Computed values

alpha-PbCsI3 by DFT-PBE → volume per atom 52.3 Å3/atom [expt.: PbCsI3 (Pnma): volume = 44.39 Å³/atom (293 K, diffraction)]